Simulation summary

- wurtzite AlN, (10-10) facet, 21.4 Å film: PBE+D3(BJ) (remark: doubtful: it includes the strain energy of another functional's geometry) surface energy per unit area 2.67 J m-2
- InZnScO4 [R3m], neutral Zn antisite on the In site, 28-atom cell: DFT-r2SCAN cell spin magnetic moment 0.995 μB, largest single-site spin moment (m_max) 0.118 μB
- NbTaC2 [P4/mmm]: DFT (LDA) electronic DOS in a window of about ±0.2 eV centered on the Fermi energy 0.346 states/eV per atom, mean magnitude of the group velocity on the Fermi surface 8.459 10⁵ m/s
- Na2S [Fm-3m], (110) facet, 20.3 Å film: DFT-r2SCAN (remark: doubtful: it includes the strain energy of another functional's geometry) surface energy per unit area 0.45 J m-2
- fcc Ga: PET-OMat-S (machine-learned potential) cell volume per atom 18.9 Å3/atom; vs observed: Ga (Cmcm): volume 18.68 Å³/atom (257 K, diffraction)
- Cd2HgS2Se [P3m1], (11-20) facet, 6.3 Å film: MACE-MPA-0 (machine-learned potential) surface energy per unit area 0.27 J m-2
- ZnCdSeTe [Cm], under +2.25% of biaxial strain in the (11-20) plane (on the ordered crystal's own axes): PBEsol+D3(BJ) calculated maximum gap around the Fermi energy 0.264 eV, calculated HOMO-LUMO energy gap ΔE_HL 0.264 eV
- Al5GaPAs5 [Pm]: PET-OMat-S (machine-learned potential) VRH shear modulus G 40.40 GPa, VRH Young's modulus 101.3 GPa
- CuCaP [P6_3/mmc], S incorporated on the P sublattice, 1 in 8: DFT-PBEsol electronic DOS in a window of about ±0.4 eV centered on the Fermi energy 0.316 states/eV per atom
- Fe [Fm-3m], (111) surface, 9.8 Å film: DFT (LDA) (remark: doubtful) electronic DOS in a window of about ±0.2 eV centered on the Fermi energy 1.729 states/eV per atom
- Si [Ia-3], (110) surface, 11.8 Å film, hydrogen-capped: PET-OMat-S (machine-learned potential) surface energy γ relative to the bulk crystal and gas-phase H2 0.035 J m-2
- ordered Ta0.5Nb0.5 [Pm-3m]: DFT-PBEsol (remark: without LO-TO splitting) ω_max(Γ) 196 cm⁻¹
- Ge3H, two-dimensional structure, with F for the outermost H: DFT-PBEsol ionisation energy 7.07 eV
- SnAuNa2 [F-43m], neutral interstitial O, 32-atom cell: WC electronic DOS in a window of about ±0.4 eV centered on the Fermi energy 0.330 states/eV per atom
- Sn2CdMgO6 [R3]: DFT (LDA) calculated maximum gap around the Fermi energy 1.554 eV, calculated HOMO-LUMO energy gap ΔE_HL 1.554 eV
- ordered WS0.5Se1.5 [P3m1], neutral Se-site vacancy (site 2 of 3), 24-atom cell: DFT-HSE06 calculated maximum gap around the Fermi energy 0.775 eV, calculated HOMO-LUMO energy gap ΔE_HL 0.775 eV
- NbTiO4 [Imm2], (100) facet, 3.9 Å film: DFT-r2SCAN (remark: doubtful: the average over energy may be far from the value at the Fermi level itself, and can even change the other way) electronic DOS in a window of about ±0.2 eV centered on the Fermi energy 0.922 states/eV per atom
- Ga2InSbAs2 [P3m1], (11-20) facet, 4.3 Å film: DFT-PBE electron affinity χ 3.76 eV
- ZnSnAsP [Cc]: PBE0 calculated band gap 1.75 eV
- Zn2SiO4 [I-42d], (110) surface, 9.9 Å film: DFT-PBE (remark: doubtful: it includes the strain energy of another functional's geometry) surface energy per unit area 0.89 J m-2
- rokühnite (H4FeO2Cl2): PBEsol+U calculated HOMO-LUMO energy gap ΔE_HL 4.267 eV
- Al6CuNi3Co2 [Pmm2]: DFT-r2SCAN (remark: doubtful: it includes the strain energy of another functional's geometry) enthalpy of formation -0.57 eV atom⁻¹
- Ni2CoSiGe5 [Imm2]: MACE-MPA-0 (machine-learned potential) cell volume per atom 15.3 Å3/atom
- Ca6SiGeO2 [Imm2]: DFT-PBEsol enthalpy of formation -1.60 eV atom⁻¹